Hf2Hg (I4/mmm): theory against experiment

### Lattice constant a
| source | value | notes |
|---|---|---|
| GGA-PBEsol | 3.292 Å | calculated |
| lab | 3.345 Å | - |

### Lattice constant c
| source | value | notes |
|---|---|---|
| GGA-PBEsol | 11.59 Å | calculated |
| lab | 11.496 Å | - |